compound & symmetry & functional & volume [Å³/atom] & measured \\
\hline
tetragonal Ti$_3$VZn$_2$ & P4/mmm, #123 & r2SCAN & 15.6 & - \\
monoclinic Sr$_3$Ta$_2$O$_8$ & C2/c, #15 & r2SCAN & 15.3 & - \\
tetragonal Y$_2$Cu$_4$P$_5$ & I4/mmm, #139 & r2SCAN & 16.0 & - \\
Li4YOsO6 & C2 & r2SCAN & 10.3 & - \\
triclinic KIrH$_2$Cl$_8$ & P$\bar{1}$, #2 & r²SCAN+rVV10 & 22.1 & - \\
tetragonal Ag$_2$ZnGa & P4/mmm, #123 & r2SCAN & 16.2 & - \\
Pt6Ga8Ge & R-3 & r2SCAN & 16.5 & - \\
rhombohedral Y$_2$Rh$_2$Zn$_{15}$ & R$\bar{3}$m, #166 & r2SCAN & 15.4 & - \\
triclinic MgTi$_5$S$_{10}$ & P$\bar{1}$, #2 & r2SCAN & 19.5 & - \\
rhombohedral Gd$_2$(CN$_2$)$_3$ & R$\bar{3}$c, #167 & r2SCAN & 16.9 & - \\
rhombohedral Mg$_2$(BO$_3$)F & R$\bar{3}$c, #167 & r2SCAN & 15.8 & Mg2(BO3)F (Pnma): volume 9.69 Å³/atom (diffraction) \\
rhombohedral Ca$_4$Ag$_2$ZnGa & R$\bar{3}$m, #166 & r2SCAN & 24.7 & - \\
monoclinic Pt$_3$CrTe$_8$ & C2/m, #12 & r²SCAN+rVV10 & 25.5 & - \\
BaAg2SnAs & I4mm & r²SCAN+rVV10 & 24.8 & - \\
tetragonal silver hexafluorotantalate & P4$_2$/mcm, #132 & r2SCAN & 14.7 & volume 14.98 Å³/atom (diffraction) \\
tetragonal Nb$_5$PdAu$_4$ & P4/mmm, #123 & r2SCAN & 17.1 & - \\
rhombohedral Li$_4$Dy$_3$ScS$_8$ & R$\bar{3}$m, #166 & r2SCAN & 19.8 & - \\
GaSn5Te6 & C2/m & r²SCAN+rVV10 & 30.5 & - \\
tetragonal Pt$_5$TlAs & P4/mmm, #123 & r2SCAN & 16.8 & - \\
orthorhombic LiBaGaO$_3$ & Cmcm, #63 & r2SCAN & 12.6 & - \\
orthorhombic SrCa$_2$Ga & Pnma, #62 & r2SCAN & 35.8 & - \\
hexagonal Zr$_5$Sn$_3$Sb & P6$_3$/mcm, #193 & r2SCAN & 22.4 & - \\
tetragonal Ba$_2$AuZn$_4$Ge$_3$ & P$\bar{4}$m2, #115 & r2SCAN & 21.8 & - \\
monoclinic Na$_2$DyBiSe$_4$ & P2/m, #10 & r²SCAN+rVV10 & 25.7 & - \\
orthorhombic Y$_2$SiB$_3$ & Fmmm, #69 & r2SCAN & 13.7 & - \\
tetragonal V$_2$WMn$_3$ & P4/mmm, #123 & r2SCAN & 13.3 & - \\
Ba8AuAs5 & I-4 & r²SCAN+rVV10 & 34.9 & - \\
Ti4Zn2CN & P-3m1 & r2SCAN & 13.3 & - \\
tetragonal Ca$_2$Cu$_3$ZnGa$_4$ & P$\bar{4}$m2, #115 & r2SCAN & 17.7 & - \\
cubic Rb$_4$InGe$_3$Br$_{12}$ & Im$\bar{3}$m, #229 & r²SCAN+rVV10 & 33.0 & - \\
rhombohedral Rb$_2$La$_2$IrO$_7$ & R$\bar{3}$c, #167 & r2SCAN & 15.8 & - \\
MgHfF6 & R-3 & r2SCAN & 15.0 & - \\